Simulation summary

When ScRhZrRuTe<sub>2</sub> (P2<sub>1</sub>/m) is calculated with r2SCAN meta-GGA, the theoretical density is 8.66 g cm⁻³, the ΔE vs. competing phases is 250 meV/atom, the crystal binding energy relative to isolated atoms is 5.10 eV atom⁻¹ and the N(E<sub>F</sub>) is 0.09 per eV per atom. When Mg2BiI (I-42d) is calculated with r²SCAN+rVV10, the calculated band-gap energy is 1.41 eV. We ran r2SCAN meta-GGA on the (001) surface of Mg2Ti7O15 (P21/m) and found that its adsorption energy of the undissociated H<sub>2</sub> molecule with the r²SCAN meta-GGA is -0.12 eV. Experimentally, HfTiO4 (orthorhombic, Pbcn) has an optical gap of 3.42 eV (film, as deposited, indirect allowed transition, XPS Hf:Ti 0.48:0.52, optical absorption). We ran HSE06 hybrid DFT on hafnium titanate (P2<sub>1</sub>2<sub>1</sub>2) and found that its calculated band-gap energy is 4.38 eV. We ran HSE06 hybrid DFT on Cu3FeS4 (I-42m) and found that its calculated band-gap energy is 0.00 eV. We ran r2SCAN meta-GGA on Ni<sub>3</sub>Pt<sub>3</sub>GeSi<sub>2</sub>(11-21) surface (P-62m) (non-spin-polarized) and found that its E<sub>surf</sub> is 1.49 J/m^2. In the lab, NiWO4 (P2/c) shows a bulk modulus of 137 GPa (monoclinic wolframite, powder, high-pressure synchrotron XRD). When nickel tungstate (P2/c) is calculated with r²SCAN+rVV10, the bulk modulus is 182 GPa. We ran HSE06, as a correction to r²SCAN+rVV10 on tin(IV) selenate(10-10) surface (P-3) and found that its ionization energy I from DFT-HSE06 is 10.25 eV and its E<sub>vac</sub> − E<sub>C</sub> (HSE06) is 6.24 eV.